Calculated properties

[HSE06] gallium trifluoride [R-3c]: lattice constant a = 5.084 Å, lattice constant c = 13.091 Å; vs measured: a = 5, c = 12.97 Å (VF3 type)
[optB86b-vdW] tetragonal trinickel phosphide: volume = 10.8 Å³/atom; vs measured: volume = 10.98 Å³/atom (diffraction)